At the r2SCAN+D4 level, Mn5Si3-type Zr$_5$Si$_3$ shows a cell volume per atom of 19.2 Å^3/atom. In the lab, it shows a volume of 18.71 Å³/atom (diffraction).
According to PBEsol, KSb$_5$S$_8$ [Pc, monoclinic] has a formation energy from the elements of -0.42 eV atom⁻¹.
At the r2SCAN0 level, karrooite (MgTi$_2$O$_5$) shows a formation energy from the elements of -3.35 eV atom⁻¹. Experimentally, it has a formation enthalpy of -2509 kJ/mol (298 K, NIST-JANAF thermochemical tables).
At the RPBE level, NaB$_{15}$ [Imma, orthorhombic] shows a cell volume per atom of 8.1 Å^3/atom. In experiments on it, the volume is 7.92 Å³/atom (diffraction).
According to rev-vdW-DF2, spinel Er$_2$CdS$_4$ has a cell volume per atom of 24.6 Å^3/atom. Experiment gives Er2CdS4 (Fd-3m) a volume of 24.42 Å³/atom (diffraction).
According to SCAN, AlBr$_3$ [P2$_1$/c, monoclinic] has a unit-cell parameter a of 7.528 Å, a unit-cell parameter b of 7.109 Å, a lattice parameter c of 10.317 Å and a lattice angle β of 96.97 degrees.
At the MS2 level, BaCrO$_4$ [Pnma, orthorhombic] shows a unit-cell parameter a of 9.099 Å, a unit-cell parameter b of 5.528 Å and a lattice parameter c of 7.337 Å. In experiments on BaCrO4 (Pnma), a = 9.103, b = 5.526, c = 7.337 Å (diffraction, on the paper's own axes).
At the PBE+D3 level, chalcopyrite ZnSiP2 [I-42d] shows an electronic dielectric constant of 10.5. As measured, it has an electronic permittivity of 9.26 (in the basal plane, 300 K, infrared reflectivity).